First-principles data

trigonal ordered Ga$_{0.5}$Al$_{0.5}$P$_{0.75}$As$_{0.25}$ (No. 156)
functional: GFN1-xTB (tight binding)
mean atomic volume: 22.1 Å³ per atom

tetragonal ordered Cd$_{0.75}$Zn$_{0.25}$Te (No. 115)
functional: LDA
mean atomic volume: 31.4 Å³ per atom

trigonal TeZn (No. 156)
functional: GGA-PBEsol
mean atomic volume: 27.9 Å³ per atom
experimental value: TeZn (F-43m): volume = 28.22 Å³/atom (diffraction)

BaAg2Te2 (P-3m1)
functional: r²SCAN
mean atomic volume: 31.5 Å³ per atom

CaSn2O5 (C2/c)
functional: MS1
mean atomic volume: 14.4 Å³ per atom

B3As2Sb (I-4m2)
functional: GGA-PBEsol
mean atomic volume: 14.9 Å³ per atom

rhombohedral ordered Cd$_{0.75}$Mg$_{0.25}$S$_{0.75}$Te$_{0.25}$ (No. 160)
functional: GGA-PBEsol
mean atomic volume: 26.3 Å³ per atom

monoclinic AgNaSeTe$_{2}$ (No. 15)
functional: r²SCAN
mean atomic volume: 30.4 Å³ per atom